DFT results

Compound; Space group; System; experimental value; Theory; Result
Hg2Zn2SeTe3; P-4m2; -; -; HSE06 hybrid DFT; computed smallest valence-to-conduction band gap at the same k-point 0.644 eV
Au2Ge2BiSb; Pm; -; -; r2SCAN meta-GGA; average volume per atom 22.7 Å^3/atom
monoclinic Ta2MgO6; C2/m, #12; -; Ta2MgO6 (P42/mnm): volume = 11.38 Å³/atom (diffraction); HSE06 hybrid DFT; average volume per atom 12.4 Å^3/atom
HfO2; P42/nmc; -1% uniaxial strain along [110]; HfO2 (phase not stated): static permittivity = 25 (gate dielectric); GGA-PBEsol; static dielectric constant 69.7
Ba2CaWO6; C2/m; +1% uniaxial strain along [001]; unstrained Ba2CaWO6 (I4/m): optical gap = 3.6 eV (at room temperature, from the onset of optical absorption); TPSS; computed smallest valence-to-conduction band gap at the same k-point 2.938 eV
tetragonal Tl2HgCl2; I4/mmm, #139; -; -; OFR2; mh* (harmonic average over directions) 1.975 m_e
Sr2Cu; Pnnm; -; -; HISS; "DOS within ~0.2 eV of EF 0.627 states/eV per atom; VRH shear modulus G 9.35 GPa; E_VRH 23.76 GPa; ν_VRH 0.271; longitudinal wave speed cL in a polycrystal 3.084 km/s; S-wave velocity of the polycrystalline material 1.728 km/s"
monoclinic In3BN2SbP; Cm, #8; -; -; r2SCAN meta-GGA; average volume per atom 18.7 Å^3/atom